At the r2SCAN+D3(BJ)-ATM+SOC level, Al₂Ga₂InP₅ [I-4m2] shows a formation energy of -0.56 eV/atom. At the r²SCAN level, Ag₂Lu₂Ba₂SeS₅ [Cm] shows a mean electron effective mass of 0.45 m_e. At the RS-DDH level, Ta₂ScLaO₈ [C2] ((100) in-plane biaxial strain of -1%) shows a computed band gap of 5.81 eV. At the HSE level, Mo₂Nb [Cmcm] shows a volume of 16.1 Å³/atom. At the GGA-PBEsol level, GaCuPdIr [F-43m] shows a volume of 13.3 Å³/atom. According to G0W0+BSE, GeTiO₄ [Cc] ((100) in-plane biaxial strain of -1%) has a binding energy of the lowest direct exciton of 2.110 eV, an energy of the lowest bright exciton of 5.334 eV and a refractive index at 589 nm with excitons of 1.713. According to r²SCAN, SnMg₂GeAs₃P [P1] has a mean electron effective mass of 0.12 m_e. According to ωB97X, AgPN₂ [I-42d] (pressurized to 12 GPa) has a computed smallest direct gap of 9.652 eV. According to HSE, OsNb₂ [P-3m1] has a density of states within about 0.2 eV of the Fermi level of 0.291 states/eV per atom. Measurements on InKSe2 (C2/c) find an optical gap of 2.71 eV (at an unstated temperature, from a Tauc plot of absorption, on a film). According to HSE, InKSe₂ [I-4m2] (using the KInS₂ cell parameters) has a computed band gap of 2.18 eV. At the HSE level, Ba2CuO2F2 [I4/mmm] (+3.6% shear strain between [110] and [001]) shows a lowest optical phonon at the zone centre (negative if imaginary) of 81.48 cm⁻¹. According to r²SCAN, CaSr₂S₃ [P-3m1] has a lattice constant a of 4.195 Å, a lattice constant c of 10.28 Å, a density of 3.301 g/cm³ and a mean distance to the nearest neighbour of 2.951 Å.